Computed values

We ran r²SCAN on Li2FeO3 [C2/m] and found that its volume is 8 Å³/atom.
Experiment gives Mn3(AsO4)2 (P21/c) a volume of 13.09 Å³/atom (296 K, diffraction). We ran r2SCAN+U on manganese orthoarsenate (Mn3(AsO4)2) [R-3m] and found that its volume is 12 Å³/atom.
When K4ScCr2F12 [I41md] is calculated with r²SCAN, the volume is 15 Å³/atom.
When K2Tl2Bi [Cmce] is calculated with PBE, the volume is 44 Å³/atom.
When GdPt2Cd5 [Amm2] is calculated with r²SCAN, the volume is 21 Å³/atom.
When NaLi2F3 [Cmc21] is calculated with HSE06, the volume is 12 Å³/atom.
We ran PBE on AlVO4 [P6422] and found that its volume is 17 Å³/atom.
When Eu2Rh2Ge [Immm] is calculated with PBE, the volume is 22 Å³/atom.
When CeU2O6 [I4/mmm] is calculated with r2SCAN+U, the volume is 14 Å³/atom.
We ran r2SCAN+rVV10 on MgMnS2 [P-6m2] and found that its volume is 17 Å³/atom.
In experiments on Sc3As2 (Pnma), the volume is 20.49 Å³/atom (diffraction). When Sc3As2 [P4/mbm] is calculated with r²SCAN, the volume is 20 Å³/atom.
When NdMg4Pt3In [Amm2] is calculated with r²SCAN, the volume is 20 Å³/atom.
When PNH3Cl3 [P21/m] is calculated with r2SCAN+rVV10, the volume is 16 Å³/atom.
When Zn3H2Cl4 [Fdd2] is calculated with r²SCAN, the volume is 24 Å³/atom.
When ordered Mg0.25Zn0.75Te [I-42m] is calculated with r2SCAN+rVV10, the volume is 29 Å³/atom.
When actinium trifluoride (AcF3) [P63/mmc] is calculated with r²SCAN, the volume is 15 Å³/atom.